Be₃As₂ in I4̄2d, No. 122 was studied in BEEF-vdW, where its formation energy equals -0.05 eV per atom. Within DFT (PBEsol), Cr3N in P6322 is found to have a magnetic moment of 0.00 μB per atom. W₃Ir₇Cu₁₀ in P4/mmm, No. 123 (spin-unpolarized) was studied in DFT (PBE), where its formation energy equals -0.06 eV per atom. Within hybrid DFT (HSE06), SrCdGeS4 in Ama2 is found to have a computed band gap of 3.40 eV. When it is measured, the band gap is 2.6 eV (powder). Within r2SCAN+rVV10, LuOI in P4/nmm, No. 129 is found to have a density of 7.81 g/cm³, an energy above competing phases of -92 meV/atom and a cohesive energy of 5.92 eV/atom. Within DFT (r2SCAN), Li₄PtSn in P6/mmm, No. 191 is found to have a magnetic moment of 0.00 μB per atom. Within hybrid DFT (HSE06), CsNaThF6 in F-43m is found to have a formation energy of -3.64 eV per atom. Heusler Ni₂VSn in Fm3̄m, No. 225 was studied in DFT (PBEsol), where its largest atomic moment equals 0.84 μB, its magnetisation equals 0.00 T, its size of the spin polarisation at Fermi level equals 0.0 % and its lead of parallel spins over the best other order equals -6 meV per magnetic atom. MnNiGe in P4/nmm, No. 129 was studied in r2SCAN+rVV10, where its volume equals 13.2 Å³ per atom. Pb3S2I2 in R-3m was studied in DD-r2SCANH with spin-orbit coupling, where its computed band gap equals 1.10 eV. Rh₂VAl in Fm3̄m, No. 225 was studied in DFT (PBE), where its density equals 8.49 g/cm³, its energy above competing phases equals 95 meV/atom, its cohesive energy equals 5.71 eV/atom and its states at Fermi level equals 1.46 per eV per atom. Within DFT (r2SCAN), CoBe₂Al in Fm3̄m, No. 225 is found to have a density of 4.44 g/cm³, a cohesive energy of 4.09 eV/atom and a states at Fermi level of 0.456 per eV per atom. Within HSEsol, La₂SnTe₃ in P4₂/nmc, No. 137 is found to have a volume of 30.7 Å³ per atom. Within r2SCAN+U, Ba₂MnO₃ in P1̄, No. 2 is found to have a computed least direct gap of 2.76 eV. Si₂H₅Cl₂ in P1, No. 1 was studied in r2SCAN+D4, where its magnetic moment equals 0.00 μB per atom. Within DFT (PBE), LiCu₂Ge in Fm3̄m, No. 225 is found to have a computed band gap of 0.00 eV. Within hybrid DFT (HSE06), RbBiF₄ in P3̄m1, No. 164 is found to have a computed band gap of 6.16 eV. Within DFT (r2SCAN), CuS2 in Pnnm is found to have a formation energy of -0.19 eV per atom. Within r2SCAN+rVV10, Pd₃Sn₂P₂ in R3̄m, No. 166 is found to have a density of 8.08 g/cm³, an energy above competing phases of 235 meV/atom, a cohesive energy of 4.19 eV/atom and a states at Fermi level of 0.52 per eV per atom. Rb₃CrS₄ in Ccc2, No. 37 was studied in DFT (r2SCAN), where its density equals 2.90 g/cm³ and its cohesive energy equals 3.31 eV/atom. Within DFT (r2SCAN), NaNb₃O₆ in Immm, No. 71 is found to have a magnetic moment of 0.00 μB per atom. Within r2SCAN+U, Mo2SiO4 in Fddd is found to have a formation energy of -2.05 eV per atom. Within DFT (r2SCAN), LuMg₂TaN₄ in P4₁22, No. 91 is found to have a computed least direct gap of 1.01 eV. Ta₃NiSi₂C in Fd3̄m, No. 227 (spin-unpolarized) was studied in DFT (r2SCAN), where its formation energy equals -0.61 eV per atom. Within DFT (PBE), Sm₂Zn₁₇ in R3̄m, No. 166 is found to have a shear modulus of 51.7 GPa and a Young's modulus of 128 GPa. Co3Ge in Fm-3m was studied in DFT (r2SCAN), where its shear modulus equals 81 GPa and its Young's modulus equals 215 GPa. CsCdAs in P6₃/mmc, No. 194 was studied in HSEsol, where its magnetic moment equals 0.00 μB per atom. Within DFT (r2SCAN), ThRu₂Si₂ in P4/nmm, No. 129 is found to have a magnetic moment of 0.00 μB per atom. Within DFT (PBE), TiNiSi-type NbOsSi is found to have a magnetic moment of 0.00 μB per atom. LiMnO2 in Pnma was studied in r2SCAN+U, where its volume equals 9.1 Å³ per atom. When LiMnO2 (Pmmn) is measured, the volume is 9.17 Å³/atom (diffraction). MgAl₂H₈ in P2, No. 3 was studied in vdW-DF-cx, where its volume equals 9.3 Å³ per atom. NaLuHgF6 in P-3 was studied in PBE0, where its formation energy equals -3.04 eV per atom.